DFT results

1. InGaS3 (R3c): PET-OMat-S (machine-learned potential) Voigt–Reuss–Hill shear modulus 17.75 GPa, Young's modulus (Voigt–Reuss–Hill average) 48.94 GPa, maximum phonon frequency at Γ (simulation cell) 337.4 cm^-1, ΔH<sub>mix</sub> relative to In<sub>2</sub>S<sub>3</sub> (R-3c) and Ga<sub>2</sub>S<sub>3</sub> (R-3c) 14.46 meV per atom, isotropic Poisson ratio (VRH) 0.379, v<sub>L</sub> (polycrystal) 4.503 km s⁻¹
2. AlB<sub>3</sub>N<sub>2</sub>P<sub>2</sub> (Imm2): PET-OMat-S (machine-learned potential) Voigt–Reuss–Hill shear modulus 27.51 GPa, Young's modulus (Voigt–Reuss–Hill average) 66.21 GPa, isotropic Poisson ratio (VRH) 0.203, v<sub>L</sub> (polycrystal) 5.923 km s⁻¹, polycrystalline transverse sound velocity 3.615 km s⁻¹, elastic-constant Debye temperature T<sub>D</sub> 484.9 K
3. LaLuZr<sub>2</sub>O<sub>7</sub> (Imma): PBEsol density 6.883 g cm⁻³, ⟨d<sub>NN</sub>⟩ 2.128 Å, lattice constant a 7.450 Å, b lattice parameter 7.457 Å, unit cell dimension c 10.57 Å, avg. distance from La to its 8 NNs 2.508 Å
4. CuBiOTe(1 0 0) (P4/nmm), 6.0 Å thin film: PBEsol ⟨d<sub>NN</sub>⟩ 2.358 Å, extent of the slab's atomic coordinates along the surface normal 4.460 Å, minimum atomic pair distance r<sub>min</sub> 2.155 Å
5. ε-MoO<sub>3</sub>, atomically thin sheet, 2-layer: rev-vdW-DF2 calculated minimum direct energy gap 2.561 eV [experimental value: MoO3 (orthorhombic alpha-MoO3, Pnma): smallest direct gap 3.2 eV (nanostructure, diffuse reflectance spectroscopy)]
6. ordered Hf<sub>0.5</sub>Zr<sub>0.5</sub>C(10-10) (R-3m), 3.8 Å thin film: PBEsol electron affinity χ 3.25 eV
7. rock salt TiC(1 1 0), 7.7 Å thin film: PBE γ<sub>surf</sub> 3.61 J/m^2 [experimental value: TiC (Fm-3m): mean surface energy 1.19 J/m² (face)]
8. Pt6CoIrSi8 (Cm): PBEsol volume 14.3 A^3/atom
9. stishovite (SiO<sub>2</sub>) (P4<sub>2</sub>/mnm): PBE+D4 ΔE<sub>f</sub> -2.68 eV/atom [experimental value: formation enthalpy -874.4 kJ/mol (stishovite, 298 K)]
10. ZrN (P63/mmc), (10-10) surface, 5.5 Å film: PBE average DOS within approximately ±0.2 eV of the Fermi level 0.385 states/eV per atom
11. hR6-CaSi<sub>2</sub>, lanthanum on the calcium site, substituted fraction x = 1/8: PBE substitutional energy -0.30 eV
12. Co<sub>2</sub>SbAsSe<sub>2</sub>(0 0 1) (P2<sub>1</sub>), 17.4 Å thin film: PET-OMat-S (machine-learned potential) γ<sub>surf</sub> 0.77 J/m^2
13. Cu3Au-type PtNi<sub>3</sub>: r²SCAN (remark: doubtful) average v<sub>F</sub> 2.619 10⁵ m/s
14. HfAuGa (P-6m2), (11-20) surface, 4.5 Å film: vdW-DF2 (remark: doubtful: it includes the strain energy of another functional's geometry) γ<sub>surf</sub> 0.95 J/m^2
15. Si<sub>2</sub>CN<sub>4</sub>(1 0 0) (Aea2), 11.0 Å thin film: HSE06@PBE calculated minimum direct energy gap 5.171 eV
16. LaTeF (P4/nmm), antimony on the tellurium site, substituted fraction x = 1/8: PBE lattice constant a 4.293 Å, unit cell dimension c 7.755 Å, doped-site bond distance d<sub>avg</sub>, averaged over the 13 nearest neighbours 3.506 Å, atomic volume change ΔΩ/Ω<sub>0</sub> -0.226 %
17. hexagonal Na<sub>3</sub>Bi(0001) (P6<sub>3</sub>/mmc), 9.6 Å thin film: HSE06 electron affinity χ 2.54 eV
18. PbSiGe<sub>2</sub>(11-20) (R3m), 8.5 Å thin film: LDA (remark: doubtful) WF 4.73 eV
19. monoclinic HfO<sub>2</sub>(0 1 0) (P2<sub>1</sub>/c), 5.2 Å thin film: PBE ⟨d<sub>NN</sub>⟩ 1.981 Å, extent of the slab's atomic coordinates along the surface normal 4.149 Å, minimum atomic pair distance r<sub>min</sub> 1.935 Å
20. Y<sub>2</sub>Hf<sub>2</sub>O<sub>7</sub>(0 1 0) (C2/m), 9.4 Å thin film: HSE03 ionization potential (IP) 6.62 eV
21. SnGeSi4O12 (C2): SevenNet-l3i5 (machine-learned potential) incompressibility 33 GPa
22. Ba2SnPbO6, (100) film, about 9 Å thick: HSEsol calculated bandgap energy 1.70 eV
23. La<sub>2</sub>ScInO<sub>6</sub>(0 1 0) (P2<sub>1</sub>/c), 11.7 Å thin film: WC calculated bandgap energy 2.93 eV
24. SrCeO<sub>3</sub>(11-20) (P3m1), 7.7 Å thin film: PBE ionization potential (IP) 4.27 eV